First-principles data

When RhAl₃ (C2/c, no. 15) is calculated with PBEsol (remark: without LO-TO splitting), the highest Γ-point phonon frequency is 410 cm⁻¹. When zinc-blende aluminium antimonide (pressurized to 1 GPa) is calculated with r²SCAN (remark: without LO-TO splitting), the highest Γ-point phonon frequency is 322 cm⁻¹. In the lab, AlSb (F-43m) at ambient pressure shows a highest zone-centre phonon of 319 cm⁻¹ (infrared reststrahlen reflectivity). When ordered In₀.₆Al₀.₄P₀.₄Sb₀.₆ (R3m, no. 160) is calculated with PET-OMat-S (machine-learned potential), the lowest zone-center optical phonon frequency (negative if imaginary) is 25.28 cm⁻¹. We ran PBEsol on Ga₃NPAs (P3m1, no. 156) (pressurized to 10 GPa) (remark: doubtful) and found that its intraband plasma frequency ωp (E ∥ c) is 1.238 eV and its ρλ figure of merit for c-axis transport is 146.2 10⁻¹⁶ Ω m². We ran PBEsol on BaAl₂Ga₂ (I4/mmm, no. 139) (with the lattice vectors of BaAl₂Sn₂) and found that its ρλ figure of merit for c-axis transport is 42.39 10⁻¹⁶ Ω m². We ran PBEsol on Ba₄PtP (P2/m, no. 10) and found that its mean density of states in a window of roughly ±0.4 eV centred on EF is 0.734 states/eV per atom. When TaCo₂Ga (Fm3̄m, no. 225) (-3.6% (001) biaxial strain, out-of-plane dimension fixed) is calculated with WC, the net magnetic moment μ is 0.4 μ_B/atom. When BeAg₂TiS₄ (I4̄2m, no. 121) is calculated with LDA, the GH is 13.76 GPa, the Young's modulus (Voigt–Reuss–Hill average) is 39.16 GPa, the c11 is 102.6 GPa, the c12 is 79.80 GPa and the c13 is 74.76 GPa. We ran r2SCAN+D3(BJ)-ATM on NaAl₂BiO₆ (R3, no. 146) and found that its theoretical minimum direct band gap is 1.267 eV. We ran HSE06 on Mg3Zn3HfO8 (C2/m) and found that its atomic volume is 11 A^3/atom. We ran r²SCAN on Ir₂Ni (P3̄m1, no. 164) (+2% axial strain along [112̄0] at fixed cross-section) and found that its mean density of states in a window of roughly ±0.2 eV centred on EF is 1.097 states/eV per atom, its average Fermi velocity is 4.400 10⁵ m/s, its spin polarization near the Fermi level is -22.27 %, its maximum atom-resolved spin moment is 0.595 Bohr magnetons, its strain-induced change in total energy is 9.308 meV per atom and its longitudinal stress in uniaxial tension (+) or compression (−) is 10.83 GPa. We ran HSE06 on CaPdGa₆ (P4/mmm, no. 123) and found that its bulk modulus B0 is 71 GPa. We ran r²SCAN on Rb₅CuSbAs (R3m, no. 160) and found that its formation energy from the elements is -0.4 eV per atom. We ran SevenNet-0 (machine-learned potential) on Sc₂ZnGeO₆ (R3, no. 146) and found that its atomic volume is 11 A^3/atom. When ScV₂N (Cmmm, no. 65) is calculated with r²SCAN, the formation energy from the elements is -0.8 eV per atom. When CsAuZnSe2 (Cmme) (+2.25% shear strain between [001] and [100]) is calculated with r²SCAN, the theoretical Eg is 2.2 eV. We ran PBEsol+DMFT on VGaF6 (R-3) and found that its largest persistent d-electron local moment in the paramagnet is 1.969 Bohr magnetons and its maximum equal-time d-shell moment is 2.082 Bohr magnetons. We ran r²SCAN on NaCa3Zn2 (P4mm) and found that its theoretical Eg is 0.0 eV. When Ac₄N₂S₃ (C2/m, no. 12) is calculated with r²SCAN, the bulk modulus B0 is 56 GPa. When Nb2MoRu (Fm-3m) is calculated with vdW-DF-C09, the mean density of states in a window of roughly ±0.2 eV centred on EF is 0.559 states/eV per atom and the average Fermi velocity is 3.659 10⁵ m/s. When V₃Te₂ (I4/mmm, no. 139) is calculated with optB88-vdW, the mean density of states in a window of roughly ±0.2 eV centred on EF is 0.794 states/eV per atom. We ran r2SCAN+SOC on Ti₆Al₂C (P6̄2m, no. 189) and found that its atomic volume is 15 A^3/atom. We ran HSE06 on ScCo2Sn (Fm-3m) and found that its mean density of states in a window of roughly ±0.2 eV centred on EF is 0.479 states/eV per atom, its spin polarization near the Fermi level is -55.91 % and its maximum atom-resolved spin moment is 1.804 Bohr magnetons. Experiment gives it an ordered moment of 0.55 μB (for Co, magnetization at 5 K). When Ta₃TiW₄ (P4/mmm, no. 123) is calculated with PBEsol, the lowest zone-center optical phonon frequency (negative if imaginary) is 49.83 cm⁻¹, the ab-plane electron-phonon resistivity at 300 K is 10.37 μΩ·cm, the phonon-limited electrical resistivity ρc at 300 K is 13.92 μΩ·cm, the total EPC strength λ is 0.606 and the electron MFP at 300 K is 6.229 nm.